Computed values

| compound | symmetry | case | method | remark | calculated smallest direct gap [eV] | observed |
|---|---|---|---|---|---|---|
| SrSnS2 | P21/m | (010) surface, 10.4 Å film | HISS | - | 1.315 | - |
| AlGeTe₃ | P3̄1m, trigonal | 2D form, 2-layer slab | rVV10 | - | 0.872 | - |
| stannic selenide | R3̄m, rhombohedral | 2D form, number of layers: 1 | HSE06+D3 | - | 1.923 | bulk SnSe2 (CdI2 type, P-3m1): smallest direct gap 1.62 eV (single crystal, 300 K, forbidden direct transitions, optical absorption edge) |
| BiCuS₂ | R3̄m, rhombohedral | - | HSE | - | 2.435 | BiCuS2 (Pnma): band gap 1.65 eV |
| MgRbSb | P4/nmm, tetragonal | (100) slab, thickness t = 21.8 Å | WC | - | 0.848 | - |
| GaIn₃PSb₃ | Cm, monoclinic | (010) slab, thickness t = 11.1 Å | GGA-PBEsol | - | 0.667 | - |
| HgCd₄S₄Se | R3m, rhombohedral | (112̄0) slab, thickness t = 4.2 Å | HISS+SOC | - | 3.114 | - |
| Sc3Ga2N5 | - | (001) film, about 8 Å thick ({110} on the underlying cubic axes) | HSE | - | 0.898 | - |
| clinopyroxene ScNaGe₂O₆ | - | (001) slab, thickness t = 5.3 Å | r²SCAN | - | 2.876 | - |
| CdK₂SiTe₄ | I4̄2m, tetragonal | (100) slab, thickness t = 8.5 Å | EV93 | - | 1.992 | - |
| cadmium monoxide | P6₃/mmc, hexagonal | (0001) slab, thickness t = 11.8 Å | HSE12 | - | 2.005 | bulk CdO (Fm-3m): smallest direct gap 2.3 eV (approximate) |
| HfSeH₂ | R3̄m, rhombohedral | 2D form, 2-layer slab | r2SCAN+D3(BJ) | - | 1.230 | - |
| barium metatitanate | P2₁/m, monoclinic | (001) slab, thickness t = 6.3 Å | r2SCAN+rVV10+SOC | - | 4.312 | bulk BaTiO3 (tetragonal, P4mm): smallest direct gap 3.05 eV (single crystal, 298 K, from k^2 extrapolation, optical absorption edge) |
| cubic Rb3Bi | Fm-3m | (110) surface, 9.5 Å film | HSE | - | 0.243 | - |
| ZnCaSrP₂ | Cmc2₁, orthorhombic | (010) slab, thickness t = 8.0 Å | HSE03 | - | 0.964 | - |
| CoAgRb₂Cl₆ | P3̄m1, trigonal | - | HSE | - | 2.776 | - |
| Ga4TeSeS2 | Pm | sheet, 1 layer | rVV10 | - | 1.296 | - |
| zinc telluride | P6₄22, hexagonal | - | HSE | - | 1.279 | ZnTe (F-43m): band gap 2.26 eV (bulk) |
| Ga₄InP₂Sb₃ | R3m, rhombohedral | (112̄0) slab, thickness t = 4.2 Å | r²SCAN | - | 1.801 | - |
| ordered Cs₀.₆Rb₀.₄I | C2/m, monoclinic | (100) slab, thickness t = 15.3 Å | HSE | - | 3.820 | - |
| AlGaSrS₄ | P4/nbm, tetragonal | (100) slab, thickness t = 11.0 Å | HSE | - | 3.998 | - |
| CaIrO3-type magnesium metagermanate | - | (110) slab, thickness t = 8.1 Å | HISS+SOC | - | 4.719 | bulk MgGeO3 (Pbca): optical gap 5.68 eV (polycrystal, 295 K, diffuse reflectance) |
| InZnNO | Pca2₁, orthorhombic | (100) slab, thickness t = 14.7 Å | HISS | - | 2.074 | - |
| ordered In₀.₆Al₀.₄P | C2, monoclinic | (100) slab, thickness t = 4.5 Å | HSE | - | 1.788 | In0.6Al0.4P (alloy, P63mc): band gap 2.23 eV (nanostructure, 300 K, photoluminescence) |
| RhPCl₂ | P3m1, trigonal | 2D form, 2-layer slab | HSE06+D3 | - | 2.821 | - |
| Hg3ZrSe2Br6 | P21/c | (001) surface, 6.8 Å film | r²SCAN | - | 1.751 | - |
| MgCa₂O₃ | Immm, orthorhombic | (001) slab, thickness t = 14.6 Å | HSEsol | - | 3.234 | - |
| CdSnZnO3 | P21/m | (010) surface, 4.4 Å film | GGA-PBEsol | doubtful | 1.546 | - |
| Hf2S3Te | Pm | sheet, 1 layer | HISS+SOC | - | 0.900 | - |
| CuKTe | - | (112̄0) surface slab, ≈11-Å-thick layer, indices in the ordered crystal's lattice basis | HSE | - | 2.264 | - |
| Ga₂In₂S₃Se₃ | C2, monoclinic | (100) slab, thickness t = 9.5 Å | mBEEF | - | 1.143 | - |
| Zn₂OS | I4̄2d, tetragonal | (110) slab, thickness t = 5.2 Å | r²SCAN | - | 2.375 | - |